{"compound": "V", "space_group": "Im-3m", "measured": "shear modulus = 47 GPa (bcc), Young's modulus = 127 GPa, C11 = 228.7 GPa (cubic, single crystal, 300 K), C12 = 119 GPa (single crystal, 300 K), C44 = 42.6 GPa (single crystal), Poisson's ratio = 0.365 (isotropic mean value)", "method": "PET-OMat-S (machine-learned potential)", "modulus of rigidity (Hill average) [GPa]": 11.83, "Hill Young's modulus EH [GPa]": 34.67, "second-order elastic constant C11 [GPa]": 236.1, "second-order elastic constant C12 [GPa]": 130.8, "second-order elastic constant C44 [GPa]": 1.16, "VRH Poisson's ratio": 0.465}
{"compound": "NbP", "space_group": "#225", "method": "DFT-PBE", "electronic DOS in a window of about ±0.2 eV centered on the Fermi energy [states/eV per atom]": 0.766, "modulus of rigidity (Hill average) [GPa]": 86.22, "Hill Young's modulus EH [GPa]": 221.7, "total energy with respect to the I41md structure [meV per atom]": 397.0, "VRH Poisson's ratio": 0.285, "longitudinal sound velocity vl (polycrystalline) [km s⁻¹]": 6.741}
{"compound": "GeS2O6", "space_group": "P21/c", "method": "DFT (r2SCAN)", "remark": "doubtful", "harmonic mean of the directional hole effective masses [m_0]": 4.157}
{"compound": "ZnO", "space_group": "#186", "measured": "ZnO (zincite, P63mc): formation enthalpy = -1.8048 eV/atom (298 K)", "method": "DFT (r2SCAN)", "heat of formation [eV per atom]": -1.66}
{"compound": "Cd₃Mg₄O₇", "space_group": "#44", "system": "+1% uniaxial strain along [010]", "method": "DFT-PBEsol", "harmonic mean of the directional hole effective masses [m_0]": 1.465, "E_strain [meV per atom]": 0.349, "uniaxial stress (+ tensile, − compressive) [GPa]": 0.879}
{"compound": "TiSi", "space_group": "#65", "system": "+2.25% biaxial strain in the (001) plane, other dimensions held", "method": "DFT (r2SCAN)", "lowest ω_opt(Γ) (< 0 if imaginary) [cm^-1]": 127.9}
{"compound": "θ-TaN", "space_group": "P-6m2", "system": "-4.5% biaxial strain in the (0001) plane", "method": "DFT-PBE", "electronic DOS in a window of about ±0.2 eV centered on the Fermi energy [states/eV per atom]": 0.028, "E_strain [meV per atom]": 121.2, "mean in-plane stress (negative in compression) [GPa]": -43.26}
{"compound": "Sb₄N₅", "space_group": "#87", "method": "DFT-PBE", "crystal density [g cm⁻³]": 6.691, "average nearest-neighbor distance [Å]": 2.161, "a-axis lattice constant [Å]": 7.720, "length of lattice vector c [Å]": 4.639, "mean distance d_avg of the 6 nearest atoms from the Sb site [Å]": 2.372}
{"compound": "Nb₂Se₅", "space_group": "#59", "method": "SevenNet-0 (machine-learned potential)", "heat of formation [eV per atom]": -0.49}
{"compound": "PtAuNiAl", "space_group": "Pmmm", "system": "at 9 GPa", "method": "DFT-PBEsol", "a-axis lattice constant [Å]": 3.655, "cell length b [Å]": 3.735, "length of lattice vector c [Å]": 3.901, "crystal density [g cm⁻³]": 14.90, "average nearest-neighbor distance [Å]": 2.613, "mean distance d_avg of the 12 nearest atoms from the Ni site [Å]": 2.662}
{"compound": "LuTaO₄", "space_group": "#14", "measured": "LuTaO4 (P2/c): volume = 11.92 Å³/atom (diffraction)", "method": "DFT-PBE", "mean atomic volume [Å3/atom]": 12.6}
{"compound": "Cs₂TeCl₃I₃", "space_group": "#160", "method": "PET-OMat-S (machine-learned potential)", "remark": "without LO-TO splitting", "maximum zone-center phonon frequency (no LO-TO splitting) [cm^-1]": 230}
{"compound": "SbTiO₃", "space_group": "#221", "system": "at 4 GPa", "method": "SCAN", "electronic DOS in a window of about ±0.2 eV centered on the Fermi energy [states/eV per atom]": 0.419}
{"compound": "FeBr₂", "system": "ultrathin sheet", "method": "MACE-MPA-0 (machine-learned potential)", "mean 2D Young's modulus [N/m]": 27.72}
{"compound": "rhombohedral Sb", "measured": "volume = 30.14 Å³/atom (diffraction)", "method": "PW91", "mean atomic volume [Å3/atom]": 31.9}
{"compound": "InTaN₂F₂", "space_group": "#115", "method": "DFT-PBEsol", "computed lowest direct bandgap [eV]": 1.217}